DFT results

rhombohedral Cu2SnS4 (copper tin sulfide) (space group R-3m) by r2SCAN => ΔHf -0.37 eV/atom
tetragonal ordered Ba0.75Sr0.25Si2 (space group P-4m2) by r2SCAN => ΔHf -0.39 eV/atom
cubic Pd-Bi compound PdBi3 (space group Im-3) by r2SCAN+rVV10 => ΔHf -0.13 eV/atom
monoclinic ordered Na0.5Li0.5BaBS3 (space group P2_1/c) by HSE06 => ΔHf -1.39 eV/atom
cubic Th2C3 (thorium carbide) (space group I-43d) by r2SCAN => ΔHf -0.38 eV/atom
monoclinic AgInTeSe (space group Cc) by r2SCAN+rVV10 => ΔHf -0.41 eV/atom
hexagonal Zr3Al3C5 (zirconium aluminum carbide) (space group P6_3/mmc) by r2SCAN+rVV10 => ΔHf -0.71 eV/atom
Rb5SnP3 (space group Pnma) by r2SCANh => ΔHf -0.45 eV/atom
cubic Na4ZnGa12P10 (sodium zinc gallium phosphide) (space group I-43m) by r2SCAN => ΔHf -0.40 eV/atom
POF3 (space group P-3m1) by r2SCAN+rVV10 => ΔHf -2.62 eV/atom
tetragonal Pa-Ni-In compound Pa5Ni4In (space group P4/m) by r2SCAN => ΔHf -0.32 eV/atom
monoclinic Na4NiO3 (sodium nickel oxide) (space group Cc) by r2SCAN+U => ΔHf -1.34 eV/atom
cubic Sr2VWO6 (strontium vanadium tungsten oxide) (space group Fm-3m) by r2SCAN => ΔHf -2.92 eV/atom
NaTlMg6S8 (space group Fm-3m) by r2SCAN => ΔHf -1.39 eV/atom
cubic Mg4B6O12S (space group I-43m) by r2SCAN => ΔHf -2.67 eV/atom
tetragonal MgAl2SiAs4 (space group I-42m) by HSE06 => ΔHf -0.50 eV/atom
Li2PdSi (space group F-43m) by r2SCAN => ΔHf -0.54 eV/atom
trigonal Tl2Mg3Te4 (thallium magnesium telluride) (space group P-3m1) by r2SCAN+rVV10 => ΔHf -0.75 eV/atom
tetragonal Cu4AlS5 (copper aluminum sulfide) (space group I-4) by r2SCAN => ΔHf -0.56 eV/atom
orthorhombic Li-Ni compound LiNi3 (space group Imm2) by r2SCAN => ΔHf 0.01 eV/atom
tetragonal K-Au-Ga compound KAu11Ga20 (space group P4mm) by r2SCAN+rVV10 => ΔHf -0.21 eV/atom
tetragonal Cd2AuGaTe4 (cadmium gold gallium telluride) (space group I-42m) by r2SCAN+rVV10 => ΔHf -0.36 eV/atom
tetragonal YBr2 (yttrium bromide) (space group I4/mmm) by r2SCAN+rVV10 => ΔHf -1.81 eV/atom
tetragonal Y2Te3 (yttrium telluride) (space group P-4m2) by optB86b-vdW => ΔHf -1.44 eV/atom
monoclinic Ba6Y2Al4O15 (barium yttrium aluminum oxide) (space group P2/c) by r2SCAN => ΔHf -3.33 eV/atom
Ni3ZnGe2 (space group P6/mmm) by PBEsol => ΔHf -0.32 eV/atom
WTeSe (space group P-6m2) by HSE06+D3 => ΔHf -0.35 eV/atom
RhTe2 (space group Pnnm) by r2SCAN+rVV10 => ΔHf -0.43 eV/atom
monoclinic Cs2BeGeTe4 (space group Cc) by r2SCAN+rVV10 => ΔHf -0.72 eV/atom
alpha-Mg3Sb2 by r2SCAN => ΔHf -0.50 eV/atom [expt.: formation enthalpy = -240 kJ/mol (298 K, thermochemical tables)]
tetragonal GeO2 (space group I4/m) by B3LYP => ΔHf -1.59 eV/atom [expt.: GeO2 (phase not stated): formation enthalpy = -580 kJ/mol (298 K)]
rhombohedral TlBi2AuTe4 (thallium bismuth gold telluride) (space group R-3m) by r2SCAN+rVV10 => ΔHf -0.20 eV/atom